revPBE run on α-Ti (P63/mmc) finished: computed energy gap = 0.00 eV [measured: band gap 0 eV (a metal, no gap)]
PBE0 run on hexagonal diamond Si (P63/mmc) finished: computed energy gap = 1.75 eV [measured: band gap 1.2 eV (4-layer polytype, optical transmission)]
r2SCAN meta-GGA run on WMoP2SbAs (No. 8), 1/1 superlattice finished: computed energy gap = 0.00 eV
GLLB-SC run on BiSbSeTe2, sheet, two layers, parallel, Te over Bi finished: computed energy gap = 0.82 eV
HSE03 run on CuI (copper(I) iodide), 2D slab, 2L, parallel, top-layer I over bottom-layer Cu finished: computed energy gap = 2.89 eV
PBE+D3(BJ) run on GaS (gallium(II) sulfide), 2D slab, bilayer, 180° twist, S on top of Ga finished: computed energy gap = 2.09 eV
HSE06 hybrid DFT run on Cr2Se2Te, 2D slab finished: computed energy gap = 0.53 eV
DFT (PBE) run on TaS2 (tantalum disulfide), 2D slab, parallel bilayer, S-on-S stacking finished: computed energy gap = 0.00 eV
PBE+D3(BJ) run on MgI2 (magnesium iodide), 2D slab, bilayer, parallel stacking, I above subsurface I finished: computed energy gap = 3.58 eV
HSE06 hybrid DFT run on ScCdInC2 (No. 115) finished: computed energy gap = 1.02 eV
DFT (PBEsol) run on CuAu-ordered copper indium sulfide (No. 115) finished: computed energy gap = 0.00 eV [measured: CuInS2 (chalcopyrite, I-42d): band gap 1.53 eV (single crystal, 300 K, spectroscopic ellipsometry)]
rev-vdW-DF2 run on Sn2Ge2SSe3 (No. 6), 2/2 superlattice finished: computed energy gap = 0.54 eV
r2SCAN meta-GGA run on CoNiSi4 (No. 129), 2/2 superlattice finished: computed energy gap = 0.00 eV
DFT (PBEsol) run on CoTa2 (No. 225) finished: computed energy gap = 0.00 eV [measured: CoTa2 (C16, I4/mcm): band gap 0 eV (a metal, no gap)]
WC run on Pb2MnSe2Te (P3m1) finished: computed energy gap = 0.18 eV
HSE06 hybrid DFT run on TiSe2 (titanium diselenide), 2D slab finished: computed energy gap = 1.40 eV
HSEsol run on SnS2 (tin disulfide), 2D slab, bilayer, parallel stacking, S above subsurface S finished: computed energy gap = 2.27 eV
HSE06@PBE run on Mg6SSe5 (No. 8) finished: computed energy gap = 3.63 eV
HSE06 hybrid DFT run on HgZnSeTe (No. 160) finished: computed energy gap = 0.64 eV
HSE06 hybrid DFT run on Bi2Te2Se, 2D slab, 2L, θ = 180°, Te atop Te finished: computed energy gap = 1.10 eV
WC run on Ba2Bi (No. 139) finished: computed energy gap = 0.00 eV
DFT-LDA run on GeBiSbTe4, 2D slab finished: computed energy gap = 0.29 eV
HSEsol run on ZrSSe, 2D slab finished: computed energy gap = 1.27 eV
GW (G₀W₀@PBEsol) run on ordered AlAs0.5P0.5 (No. 156), 3/3 superlattice finished: computed energy gap = 1.87 eV
HSE06@PBE run on Sb2SeTe2, 2D slab, bilayer, 180° twist, Te on top of Se finished: computed energy gap = 0.68 eV
HSE06 hybrid DFT run on ordered Sn0.5Ge0.5Se (No. 8) finished: computed energy gap = 0.39 eV
r2SCAN meta-GGA run on Ca3Pb (Pm-3m) finished: computed energy gap = 0.00 eV
r2SCAN+D3(BJ) run on Ga3As2Bi (No. 119) finished: computed energy gap = 0.00 eV
HSEsol run on Cd2Sn2SSe2Te (Pmm2), 2 + 2 superlattice finished: computed energy gap = 0.00 eV
SCAN run on HfZr2MoC2N2 (No. 6), 2/2 superlattice finished: computed energy gap = 0.00 eV
r2SCAN+rVV10 run on MoS2, sheet finished: computed energy gap = 1.90 eV
TPSS run on NbWRe (Cmme), 2 + 2 superlattice finished: computed energy gap = 0.00 eV